compound  symmetry  case  experiment  method  result
tetragonal In1 Pd7  I4/mmm, tetragonal  -  -  PET-OMAD-S (machine-learned potential)  lowest Γ-point phonon frequency excluding acoustic modes (imaginary reported as negative) 100.1 cm-1
tetragonal Al2 Co3 Tl1  P4/mmm, tetragonal  -  -  HSE12  mean density of states in a window of roughly ±0.2 eV centred on EF 0.196 states/eV per atom; G_VRH 94.16 GPa; modulus of elasticity (Hill average) 239.0 GPa; elastic constant C11 333.8 GPa; elastic constant C12 88.74 GPa; elastic constant C13 108.1 GPa
rhombohedral La1 Rb1 S2  R3m, rhombohedral  cell parameters taken from CsLaS2  La1 Rb1 S2 (R-3m): band gap = 3.84 eV (doped, band edge in photoluminescence excitation)  HSE06 hybrid DFT  theoretical energy gap 3.6 eV
monoclinic Cd1 Pb5 Se6  C2/m, monoclinic  -  -  PET-OMAD-S (machine-learned potential)  G_VRH 20.93 GPa; modulus of elasticity (Hill average) 55.13 GPa; highest Γ-point phonon frequency of the simulation cell 143.4 cm-1; mixing energy relative to PbSe and CdSe in the Fm-3m structure 5.203 meV atom⁻¹; Poisson's ratio νH in the Hill approximation 0.317; longitudinal sound velocity vl (polycrystalline) 3.085 km/s
cubic Ag1 In1 Zr6  Pm-3, cubic  -  -  r2SCAN meta-GGA  lattice parameter a 5.589 Å; density 7.326 g cm⁻³; average distance from each atom to its closest neighbor 2.851 Å; average distance between Zr and its 14 nearest neighbours 3.247 Å
tetragonal Al1 O1 Se2 Y1  P4/nmm, tetragonal  -  -  MACE-MPA-0 (machine-learned potential)  lowest Γ-point phonon frequency excluding acoustic modes (imaginary reported as negative) -114.2 cm-1
orthorhombic Cl4 S1 Sc4 Se3  Fmm2, orthorhombic  -  -  rVV10  G_VRH 18.38 GPa; modulus of elasticity (Hill average) 46.46 GPa; highest Γ-point phonon frequency of the simulation cell 312.4 cm-1; mixing energy relative to ScSCl and ScSeCl in the Pmmn structure 3.734 meV atom⁻¹; Poisson's ratio νH in the Hill approximation 0.264
tetragonal ordered AlP0.25As0.75  P-4m2, tetragonal  -  -  r2SCAN+D4  CBM effective mass 0.31 m_e